DFT results

When nickel diiodide in C2/m is calculated with rVV10, the theoretical band gap Eg is 0.15 eV. In the lab, it shows a band gap of 1.58 eV (7 K, photocurrent spectroscopy).
We ran PBE on ordered Ge0.125Si0.875 in P-43m and found that its theoretical band gap Eg is 0.42 eV.
We ran LDA on ScIn3O6 in R3 (+1% uniaxial strain along [11-20]) and found that its theoretical band gap Eg is 2.23 eV.
We ran PBE0@PBE on Li2TaNbO6 in Amm2 (at 10 GPa) and found that its theoretical band gap Eg is 6.01 eV.